| Formula | Space group | Case | Theory | Remark | Result | experiment |
|---|---|---|---|---|---|---|
| Ba2CdTe3 | Pnma | (102) surface | r²SCAN+rVV10 | - | surface energy σ 0.56 J/m² | - |
| tantalum arsenide (TaAs) | I4$_1$md, tetragonal | (110) slab | RPBE | - | ΔE_CO* (RPBE) -1.462 eV | - |
| CrLa$_2$O$_6$ | C2/c, monoclinic | - | HSE06 hybrid DFT | - | ε(0) 17.6 | - |
| C4H6O5N6 | P21 | - | r²SCAN+rVV10 | - | modulus of rigidity 7 GPa; elastic modulus 19 GPa | - |
| Sb3O2F5 | P2/c | (111) surface | r²SCAN+rVV10 | - | surface energy σ 0.37 J/m² | - |
| ZnMnAl4Se8 | P-4 | - | HSE06 hybrid DFT | - | calculated band gap 3.22 eV | - |
| Pd$_2$Gd$_4$LiSb | I4/mcm, tetragonal | neutral vacant Pd site, palladium-rich environment | r2SCAN meta-GGA | - | formation energy 1.91 eV | - |
| Bi$_3$YO$_6$(14$\bar{5}$0) | R$\bar{3}$, rhombohedral | - | r2SCAN meta-GGA | - | surface energy σ 0.42 J/m² | - |
| chalcopyrite copper indium sulfide | I$\bar{4}$2d, tetragonal | - | GLLB-SC | - | calculated difference between the direct and fundamental band gaps (GLLB-SC) 0.00 eV | - |
| stannite-type CdCu$_2$SiTe$_4$ | - | - | HSE06 hybrid DFT | - | calculated band gap 1.32 eV | - |
| BeCd$_4$Se$_5$ | I$\bar{4}$, tetragonal | neutral vacant Cd site | r²SCAN+rVV10 | - | change in total supercell magnetisation on introducing a vacancy 0.00 μ_B | - |
| full-Heusler VRu$_2$Ge(110) | - | - | r²SCAN+rVV10 | - | surface energy σ 2.27 J/m² | - |
| Zn$_{17}$La$_2$ | R$\bar{3}$m, rhombohedral | - | r2SCAN meta-GGA | - | volume per atom 16.3 Å³ per atom | volume = 16.89 Å³/atom (diffraction) |
| Hf5ZrN6 | P63/mmc | - | r2SCAN meta-GGA | - | modulus of rigidity 190 GPa; elastic modulus 461 GPa | - |
| RbNa2NbO4 | P21/m | - | r2SCAN meta-GGA | - | density ρ 3.49 g/cm³; decomposition energy ΔE$_d$ (compound minus competing phases) 73 meV atom⁻¹; cohesive energy of the solid 4.93 eV atom⁻¹ | - |
| laurionite-type strontium hydroxide iodide | - | - | HSE06 hybrid DFT | - | calculated E$_g$^dir 4.87 eV; calculated band gap with SOC 4.72 eV | - |
| MgCu$_2$SiTe$_4$ | I$\bar{4}$2m, tetragonal | - | r²SCAN+rVV10 | - | volume per atom 27.4 Å³ per atom | - |
| Al2SiTe | I-42d | - | r²SCANh | - | net magnetic moment μ 0.00 μB/atom | - |
| Al$_3$MoHf$_2$ | R$\bar{3}$m, rhombohedral | - | r2SCAN meta-GGA | - | density ρ 8.50 g/cm³; decomposition energy ΔE$_d$ (compound minus competing phases) -7 meV atom⁻¹; cohesive energy of the solid 5.34 eV atom⁻¹; density of states at the Fermi energy 0.61 per eV per atom | - |
| AlYSe$_3$(100) | Pm, monoclinic | - | r2SCAN meta-GGA | may be polar | surface energy σ 0.35 J/m² | - |
| CuAuAl2O4 | P-6m2 | (11-20) surface | r2SCAN meta-GGA | - | surface energy σ 1.46 J/m² | - |
| Ir$_2$FeTa | P4/mmm, tetragonal | - | r2SCAN meta-GGA | - | volume per atom 14.4 Å³ per atom | - |
| Pt4Zn3Al | I4/mmm | (112) surface | r2SCAN meta-GGA | - | surface energy σ 1.65 J/m² | - |
| AgRh$_4$Sc$_5$ | P4/mmm, tetragonal | - | r²SCAN, from the Fermi surface | - | ⟨ħω_p⟩ 4.17 eV | - |
| Cd$_4$CuAg$_7$Si$_4$S$_{16}$ | I$\bar{4}$, tetragonal | - | r²SCANh | - | calculated band gap 1.98 eV | - |
| AlIn$_2$Zr$_3$ | P4/mmm, tetragonal | - | r2SCAN meta-GGA | - | volume per atom 21.1 Å³ per atom | - |
| orthorhombic silver gallium sulfide | - | - | an optimally tuned hybrid (PBE-based, with a spin-orbit correction) | - | calculated E$_g$^dir − E$_g$ (optimally tuned hybrid) 0.00 eV | - |
| MgZnSe2 | Pmn21 | - | G0W0 with the Wannier-Mott model (from r²SCAN) | - | G0W0-BSE energy of the first direct exciton 3.48 eV | - |
| TmVO4 | I41/amd | - | the study of doping limits (r²SCAN, against HSE06's band edges) | - | n-type dopability limit below the conduction-band minimum (CBM) -0.86 eV; p-type pinning energy relative to the VBM 1.10 eV | - |
| Hf$_2$CS MAX phase(10$\bar{1}$0) | P6$_3$/mmc, hexagonal | - | r²SCAN+rVV10 | - | WF 3.37 eV | - |
| ZrVO4 | P2/c | - | r²SCAN+U | - | surface V_O formation energy 4.24 eV | - |
| monazite-type BiPO4 | P21/c | - | r²SCAN+rVV10 | - | volume per atom 12.2 Å³ per atom | BiPO4 (P21/m): volume = 13.44 Å³/atom (diffraction) |